First-principles data

We ran HSE06@PBE on KInP₂S₇ (space group C2) and found that its theoretical band-gap energy is 3.13 eV. When the silver zinc gallium oxide AgZn₂GaO₄ (space group P2/m) (+2.4% uniaxial strain along [001]) is calculated with HSE06@PBE, the theoretical band-gap energy is 1.84 eV. We ran rev-vdW-DF2 on W3SnS8 (space group Imm2) and found that its theoretical band-gap energy is 0.00 eV. We ran DFT-PBEsol on SrBiNO₂ (space group I4/mcm) and found that its theoretical band-gap energy is 0.00 eV. We ran DFT-PBE on BiFe2AlO6 (space group R3) and found that its theoretical band-gap energy is 0.58 eV. We ran HSE06@PBE on SnSiO4 (space group Cmmm) (+1% uniaxial strain along [001]) and found that its theoretical band-gap energy is 3.61 eV. We ran HSE06@PBE on Ga3AlO6 (space group R3) (+1.5% biaxial strain in the (0001) plane) and found that its theoretical band-gap energy is 4.36 eV. Measurements on Al0.5Ga1.5O3 (alloy, monoclinic beta, C2/m) find a band gap of 5.15 eV (film, XPS energy loss onset). We ran WC on CuAuSn8 (space group C222) and found that its theoretical band-gap energy is 0.00 eV.